Computed values

With DFT (PBEsol), we obtain for the (11-20) surface of SnMgN2 [#160] (thickness t = 3.4 Å) a calculated electronic band gap of 1.21 eV. As measured, bulk SnMgN2 (alloy, Fm-3m) has a band gap of 2.3 eV.
Calculations on SnGeSi10 [#8] with DFT (PBEsol) yield a formation energy per atom of 0.06 eV atom⁻¹.
With LAK, we obtain for the (010) surface of PdAg2O2 [#71] (thickness t = 9.1 Å) a WF of 4.98 eV.
Calculations on the (100) surface of Ga5W2 [#127] (thickness t = 13.6 Å) with DFT (PBEsol) yield a near-Fermi-level density of states (DOS, window half-width ≈ 0.2 eV) of 0.540 states/eV per atom.
With DFT-LDA, we obtain for the (110) surface of LiAsSe2 [#12] (thickness t = 10.8 Å) a valence band maximum below the vacuum level of 5.30 eV.
Calculations on a neutral C interstitial in ReBiO4 [Cmcm] (24-atom cell) with DFT-LDA yield a max. displacement of host atoms of 1.343 Å.
Calculations on PbZnO2 [P21/m] with HSE06+D3(BJ) yield a calculated electronic band gap of 2.97 eV.
Calculations on the (100) surface of ZrO2 [#29] (thickness t = 10.5 Å) with rSCAN (remark: doubtful: it includes the strain energy of another functional's geometry) yield a surface energy γ of 1.46 J/m2. Experiment gives ZrO2 (monoclinic, P21/c) a mean surface energy of 3.4 J/m² (surface enthalpy, anhydrous surface, averaged over facets, calorimetry on nanoparticles).
With PET-MAD-S 1.6 (machine-learned potential), we obtain for a neutral B interstitial in BiAs [R3m] (32-atom cell, As-rich) a formation enthalpy of 2.69 eV.
With DFT (PBE), we obtain for MoTiN2 [#164] an atomic volume of 10.0 Å^3/atom.
Calculations on D03 Co3Fe with DFT (PBE) yield a compression modulus of 196 GPa.
Calculations on the (11-20) surface of MoTaN2 [#156] (thickness t = 6.1 Å) with DFT (PBE) yield a near-Fermi-level density of states (DOS, window half-width ≈ 0.2 eV) of 0.373 states/eV per atom.
Calculations on the (010) surface of NiAuSn8 [C222] (17.5 Å film) with DFT (PBE) yield a surface energy γ of 0.33 J/m2.
Calculations on AlGaIn2P4 [#38] with PW91 (remark: doubtful: it includes the strain energy of another functional's geometry) yield a formation energy per atom of -0.38 eV atom⁻¹.
With MACE-MPA-0 (machine-learned potential), we obtain for Mo6VTiN8 [#164] (remark: doubtful: the cell and its end members may not have kept one structure) a mixing enthalpy with respect to P63/mmc TiMo3N4 and P63/mmc VMo3N4 of 8.952 meV/atom.
Calculations on cadmium on the indium site in AlInO2 [#194] (1-in-8 replacement) with DFT (PBEsol) (remark: doubtful) yield an energy of substitution of 0.54 eV.
Calculations on the (110) surface of PbSnS2 [#123] (thickness t = 11.8 Å) with DFT-LDA yield a surface energy γ of 0.26 J/m2.
Calculations on a (100) film of PtPd (about 9 Å thick ({111} on the underlying cubic axes), with Au for the outermost Pd) with DFT (PBE) yield a mean nearest-neighbour distance of 2.772 Å, a vertical distance between the top and bottom atoms of 7.270 Å and a distance from a substituted site to the nearest host atom in the film of 2.800 Å.
With DFT (PBEsol), we obtain for arsenic on the selenium site (next to 1 Cd, 2 Hg and 1 Zn) in HgZnCd2SSe3 [#6] (1-in-12 replacement) a calculated energy gap between occupied and unoccupied states of 0.000 eV.
Calculations on the (110) surface of cubic Mg2Si (thickness t = 8.9 Å) with SCAN (remark: doubtful: it includes the strain energy of another functional's geometry) yield a surface energy γ of 0.90 J/m2.
With WC, we obtain for a neutral scandium-site vacancy (site 2 of 2) in InScN2 [#12] (periodic cell with 24 atoms) (remark: doubtful) a total magnetization of the cell of 0.364 μB and a maximum atom-resolved spin moment of 0.048 μB.
Calculations on B2NAs [#1] with revPBE+D3(BJ) yield a near-Fermi-level density of states (DOS, window half-width ≈ 0.4 eV) of 0.165 states/eV per atom.
Calculations on phosphorus on the sulfur site in Pb2SSe [#166] (x_P = 25%) with DFT (PBEsol) (remark: doubtful) yield a total magnetization of the cell of 0.000 μB and a maximum atom-resolved spin moment of 0.000 μB.
With DFT-LDA, we obtain for a neutral oxygen-site vacancy in rhombohedral perovskite NbKO3 (35-atom supercell, referenced to the pure elements) (remark: doubtful: it includes the strain energy of another functional's geometry) a formation enthalpy of 4.99 eV.